Simulation summary

r2SCAN run on ScNbO4 (space group C2/c) finished: volume = 11 Å³ per atom
PBE+D3(BJ) run on CdBiO2Cl (space group P21/m) finished: volume = 19 Å³ per atom; vs expt.: volume = 18.65 Å³/atom (293 K, diffraction)
LAK run on inverse perovskite Ca3PbO finished: volume = 23 Å³ per atom; vs expt.: volume = 22.77 Å³/atom (diffraction)
PBEsol run on YAlO3 (space group R-3c) finished: volume = 10 Å³ per atom; vs expt.: YAlO3 (P63/mmc): volume = 12.34 Å³/atom (diffraction)
PBE run on TiNb (space group Cmmm) finished: volume = 18 Å³ per atom
PET-OMAD-S (machine-learned potential) run on NbSiC2 (space group R3m) finished: volume = 12 Å³ per atom
SevenNet-0 (machine-learned potential) run on rock-salt AlN finished: volume = 8 Å³ per atom; vs expt.: AlN (P63mc): volume = 10.43 Å³/atom (diffraction)
GFN1-xTB (tight binding) run on SnCSi10 (space group C222) finished: volume = 20 Å³ per atom